First-principles data

According to DFT-PBEsol, Sn5Si3 (space group P1) (-2.4% biaxial strain in the (001) plane) has a longest distance from Sn to its first shell of neighbours of 3.053 Å and a strain normal to the (001) plane of 2.182 %.
According to GFN1-xTB (tight binding), zinc-blende indium(III) phosphide (space group F-43m) (+2% biaxial strain in (001), no Poisson relaxation) (remark: without LO-TO splitting) has a highest zone-center phonon frequency of 311 cm⁻¹. When unstrained InP (zincblende, F-43m) is measured, the highest zone-centre phonon is 308.2 cm⁻¹ (4.2 K, quoted from earlier work).
At the PET-OMat-S (machine-learned potential) level, Ba2Pt5Pd5 (space group Cmmm) shows a shear modulus (Hill average) of 52.62 GPa and a Young's modulus (Hill average) of 138.2 GPa.
According to DFT (r2SCAN), elpasolite Cs2NaBiBr6 has a volume of 37.6 Å³ per atom.
At the MS2 level, a sheet of GaSe (gallium(II) selenide) (at the lattice parameters of GaTe) shows an electron affinity of 4.97 eV.
At the optB88-vdW level, Fe5Pt3Ni4 (space group Pm) (remark: doubtful: it includes the strain energy of another functional's geometry) shows a formation energy of -0.11 eV per atom.
According to DFT (r2SCAN), PbSn4Se5 (space group I4/mmm) has a lattice constant a of 4.278 Å, a lattice constant c of 30.26 Å, a density of 6.457 g/cm³ and a mean distance to the nearest neighbour of 2.985 Å.
According to DFT-PBE, Y2NiMnO6 (YNMO) (space group P-6m2) has a density of 5.163 g/cm³, a mean distance to the nearest neighbour of 1.974 Å, a lattice constant a of 3.560 Å, a lattice constant c of 11.35 Å and a mean distance from the Ni site to its 5 nearest neighbours of 1.973 Å.
At the DFT-PBE level, Pb2TiSnO6 (space group Pmm2) shows a volume of 13.8 Å³ per atom.
At the vdW-DF-cx level, orthorhombic calcium bromide (+2.4% biaxial strain in (100), no Poisson relaxation) (remark: without LO-TO splitting) shows a highest zone-center phonon frequency of 201 cm⁻¹.
At the DFT-PBEsol level, ScCu2InO4 (space group C2/m) (remark: doubtful) shows a mean electronic relative permittivity of 5.710 and a long-wavelength refractive index (mean over directions) of 2.390.
According to PET-OMat-S+D3(BJ) (machine-learned potential), SrPbZrTiO6 (space group F-43m) (+1.2% equibiaxial strain in (001)) has an energy relative to the unstrained cell of 4.003 meV/atom and a mean in-plane stress, positive in tension of 3.941 GPa.
According to DFT-PBE, B3 aluminium phosphide has a volume of 20.9 Å³ per atom.
At the PBE+D3(BJ) level, In2SbBi (space group P4mm) shows a lattice constant a of 4.871 Å, a lattice constant c of 4.805 Å, a density of 8.160 g/cm³ and a mean distance to the nearest neighbour of 3.073 Å.
According to DFT-PBEsol, ordered Ba0.5Sr0.5TiO3 (space group P4mm) (-1.6% uniaxial strain parallel to [110]) has a calculated band gap of 1.83 eV. Experiment gives Ba0.5Sr0.5TiO3 (alloy, Pm-3m) an optical gap of 3.96 eV (film).
At the PW91 level, ordered LiTa0.5Nb0.5O3 (space group C2/c) shows a hole mass (harmonic mean over directions) of 1.642 m_e.
According to PET-MAD-S 1.6 (machine-learned potential), CdIn2Te4 (space group P1) has a volume of 36.1 Å³ per atom. In experiments on CdIn2Te4 (I-4), the volume is 34.10 Å³/atom (diffraction).
At the DFT (LDA) level, PbMgS2 (space group R3m) (at 8 GPa) shows a volume of 23.3 Å³ per atom.
According to AM05, Sc3Ga2AlN6 (space group P3m1) (remark: doubtful: it includes the strain energy of another functional's geometry) has a formation energy of -1.37 eV per atom.
At the DFT-PBEsol level, ordered Sn0.25Ge0.5Si0.25O2 (space group Pm) (-3% uniaxial strain parallel to [010]) shows a hole mass (harmonic mean over directions) of 1.361 m_e, an energy relative to the unstrained cell of 11.52 meV/atom and a uniaxial stress, positive in tension of -12.73 GPa.
According to DFT-PBE, Sr4AsNbO8 (space group C2/m) has a density of 5.027 g/cm³, a mean distance to the nearest neighbour of 2.159 Å, a lattice constant a of 13.45 Å, a lattice constant b of 4.078 Å, a lattice constant c of 8.189 Å and a β of the conventional cell of 108.0 °.
At the PET-OMat-S+D3(BJ) (machine-learned potential) level, ordered CdSe0.75Te0.25 (space group P3m1) (uniaxial ε_[0001] = +3%, ε⊥ = 0) shows an energy relative to the unstrained cell of 6.318 meV/atom and a uniaxial stress, positive in tension of 2.213 GPa.
At the DFT-PBEsol level, Nb6BiSb (space group Pm-3) (-0.5% equibiaxial strain in (001)) shows a density of 10.16 g/cm³, a mean distance to the nearest neighbour of 2.682 Å, a shortest distance from Bi to its first shell of neighbours of 2.937 Å, a longest distance from Bi to its first shell of neighbours of 2.954 Å and a strain normal to the (001) plane of 0.328 %.
At the DFT-PBE level, ordered Ga1.5In0.5O3 (space group R3) shows a volume of 10.8 Å³ per atom.
According to PBE0@PBE, a sheet of BiGaSeTe2 (on the lattice of BiSbSeTe2) has a calculated band gap of 2.34 eV.
At the rigid-ion Morse (force field) level, SrTiO3 (STO) (space group P4mm) (remark: doubtful) shows a volume of 12.1 Å³ per atom. Experiment gives SrTiO3 (Pm-3m) a volume of 11.85 Å³/atom (diffraction).
According to DFT-PBE, AlLuO3 (space group P3m1) has a density of 6.809 g/cm³, a mean distance to the nearest neighbour of 1.931 Å, a lattice constant a of 3.255 Å, a lattice constant c of 6.644 Å and a mean distance from the Al site to its 4 nearest neighbours of 1.871 Å. In experiments on AlLuO3 (perovskite, Pnma), the density is 8.34 g/cm³ (single crystal).
At the DFT-PBE level, ordered Cd0.5Hg0.5S0.5Te0.25Se0.25 (space group Pm) shows a calculated band gap of 0.00 eV.
According to GW (G0W0 from LDA), ordered Sn0.5Si0.5O2 (space group Cmmm) has a calculated smallest direct gap of 4.279 eV.
At the GFN1-xTB (tight binding) level, ordered In0.25Ga0.5Al0.25P (space group Pm) (+1.5% equibiaxial strain in (010)) shows an energy relative to the unstrained cell of 4.329 meV/atom and a mean in-plane stress, positive in tension of 2.003 GPa.
At the DFT (r2SCAN) level, GeZrO4 (space group Cmmm) shows a calculated smallest direct gap of 1.946 eV.
At the DFT (r2SCAN) level, Ru3Si (space group Fm-3m) (at the lattice parameters of Fe3Si) shows a density of states within about 0.2 eV of the Fermi level of 1.135 states/eV per atom and a mean Fermi velocity of 2.602 10⁵ m/s.